With revPBE, we obtain for cubic Gd2O3 a cell volume per atom of 16.3 Å3/atom. Experimentally, Gd2O3 (Ia-3) has a volume of 15.70 Å³/atom (diffraction).
Calculations on spinel ZnCr2S4 (space group Fd-3m, #227) with r2SCAN+D3 (remark: D3 may have made this false) yield a cell volume per atom of 17.7 Å3/atom. As measured, it has a volume of 17.78 Å³/atom (diffraction).